PBEsol run on B1 GaAs finished: electronic DOS in a window of about ±0.2 eV centered on the Fermi energy = 0.543 states/eV per atom, Fermi-surface average of v_F = 9.713 10⁵ m/s
PBEsol run on TiCoSi (P-62m, No. 189), (0001)-plane biaxial strain: -4.5%, cell clamped out of plane finished: electronic DOS in a window of about ±0.2 eV centered on the Fermi energy = 0.555 states/eV per atom, E(ε) − E(0) = 86.36 meV atom⁻¹, average in-plane stress (σ_xx + σ_yy)/2 (tensile > 0) = -26.18 GPa
PW91 run on MnFe2Co (Immm, No. 71) finished: electronic DOS in a window of about ±0.2 eV centered on the Fermi energy = 0.946 states/eV per atom, Fermi-surface average of v_F = 2.997 10⁵ m/s, degree of spin polarisation around E_F = 24.63 %, maximum local spin moment = 2.123 μ_B
vdW-DF-cx run on NbZr2S6 (P-3m1, No. 164), pressure: 3 GPa finished: electronic DOS in a window of about ±0.2 eV centered on the Fermi energy = 0.312 states/eV per atom
PBEsol run on La2MoN2O2 (P-6m2, No. 187), pressure: 5 GPa (remark: doubtful) finished: electronic DOS in a window of about ±0.2 eV centered on the Fermi energy = 0.289 states/eV per atom, degree of spin polarisation around E_F = -27.70 %, maximum local spin moment = 0.897 μ_B
LDA (VWN) run on hcp Cu (P63/mmc, No. 194) finished: electronic DOS in a window of about ±0.2 eV centered on the Fermi energy = 0.321 states/eV per atom, Fermi-surface average of v_F = 10.03 10⁵ m/s
MS2 run on NbVNi6 (C2/m) finished: electronic DOS in a window of about ±0.2 eV centered on the Fermi energy = 0.527 states/eV per atom
WC run on Mo (Im-3m) finished: electronic DOS in a window of about ±0.2 eV centered on the Fermi energy = 0.623 states/eV per atom, Fermi-surface average of v_F = 8.040 10⁵ m/s
LDA run on P (Cmce), +1% biaxial strain in the (010) plane, other dimensions held finished: electronic DOS in a window of about ±0.2 eV centered on the Fermi energy = 0.046 states/eV per atom, E(ε) − E(0) = 1.537 meV atom⁻¹, average in-plane stress (σ_xx + σ_yy)/2 (tensile > 0) = 1.556 GPa
rev-vdW-DF2 run on TiSnS2Se2 (Pm, No. 6), cell parameters taken from ZrSnS2Se2 finished: electronic DOS in a window of about ±0.2 eV centered on the Fermi energy = 0.212 states/eV per atom
PW91 run on SrRuO3 (I4/mcm, No. 140) finished: electronic DOS in a window of about ±0.2 eV centered on the Fermi energy = 0.446 states/eV per atom, degree of spin polarisation around E_F = -29.53 %, maximum local spin moment = 1.198 μ_B; vs experiment: SrRuO3 (Pnma): ordered moment 1.4 μB (for Ru, neutron powder diffraction)
PBE run on ordered Zr0.5Ti0.5Se2, sheet (remark: doubtful) finished: electronic DOS in a window of about ±0.2 eV centered on the Fermi energy = 0.140 states/eV per atom
PBEsol run on RbCu4Te3 (P4/mmm, No. 123), +3% isotropic strain within the (001) plane finished: electronic DOS in a window of about ±0.2 eV centered on the Fermi energy = 0.330 states/eV per atom, E(ε) − E(0) = 3.046 meV atom⁻¹, average in-plane stress (σ_xx + σ_yy)/2 (tensile > 0) = 0.671 GPa
LDA (VWN) run on Pt2Ni2Ga3Al3 (Pm, No. 6) finished: electronic DOS in a window of about ±0.2 eV centered on the Fermi energy = 0.226 states/eV per atom
PBE run on ZrTa3Ge4 (Pmm2) finished: electronic DOS in a window of about ±0.2 eV centered on the Fermi energy = 0.444 states/eV per atom
PBEsol run on HfMoN2 (P-6m2, No. 187), -3% isotropic strain within the (0001) plane finished: electronic DOS in a window of about ±0.2 eV centered on the Fermi energy = 0.341 states/eV per atom, Fermi-surface average of v_F = 4.864 10⁵ m/s, E(ε) − E(0) = 45.16 meV atom⁻¹, average in-plane stress (σ_xx + σ_yy)/2 (tensile > 0) = -21.21 GPa
PBEsol run on Ru3Pd2Ge2Si3 (Cmmm, No. 65) finished: electronic DOS in a window of about ±0.2 eV centered on the Fermi energy = 0.315 states/eV per atom, polycrystalline shear modulus in the Voigt-Reuss-Hill approximation = 62.03 GPa, isotropic Young's modulus in the Voigt–Reuss–Hill (VRH) scheme = 170.0 GPa, Poisson's ratio (Voigt–Reuss–Hill average) = 0.370, longitudinal acoustic velocity (polycrystalline average) = 5.707 km/s, transverse acoustic velocity v_T in polycrystalline form = 2.589 km/s
r²SCAN+SOC run on bct Sn (I4/mmm, No. 139) finished: electronic DOS in a window of about ±0.2 eV centered on the Fermi energy = 0.501 states/eV per atom, Fermi-surface average of v_F = 15.94 10⁵ m/s
PBE run on CsCl-type ZrRu, -2.4% isotropic strain within the (001) plane finished: electronic DOS in a window of about ±0.2 eV centered on the Fermi energy = 0.365 states/eV per atom, Fermi-surface average of v_F = 6.329 10⁵ m/s, E(ε) − E(0) = 23.75 meV atom⁻¹, average in-plane stress (σ_xx + σ_yy)/2 (tensile > 0) = -9.359 GPa
AM05 run on BiRu2AlO6 (R3, No. 146) finished: electronic DOS in a window of about ±0.2 eV centered on the Fermi energy = 0.865 states/eV per atom
AM05 run on Pt6GeSi2 (P-62m, No. 189), (0001)-plane biaxial strain: +2%, cell clamped out of plane finished: electronic DOS in a window of about ±0.2 eV centered on the Fermi energy = 0.223 states/eV per atom
r2SCAN run on Cr2SbTe2 (P63/mmc, No. 194) finished: electronic DOS in a window of about ±0.2 eV centered on the Fermi energy = 0.291 states/eV per atom, degree of spin polarisation around E_F = 41.42 %, maximum local spin moment = 3.152 μ_B
WC run on Pd finished: electronic DOS in a window of about ±0.2 eV centered on the Fermi energy = 2.129 states/eV per atom, Fermi-surface average of v_F = 2.991 10⁵ m/s
PBE run on ScTiO3 (R-3c, No. 167), cell parameters taken from ScYO3 finished: electronic DOS in a window of about ±0.2 eV centered on the Fermi energy = 0.775 states/eV per atom, degree of spin polarisation around E_F = 100 %, maximum local spin moment = 0.883 μ_B